Calculated properties

crystal  symmetry  method  volume [Å³ per atom]  observed
monoclinic silver antimony sulfide  C2/c  r2SCAN+rVV10  23.2  volume 23.17 Å³/atom (diffraction)
Sr4Sn3O10  I4/mmm  r2SCAN+rVV10  13.8  -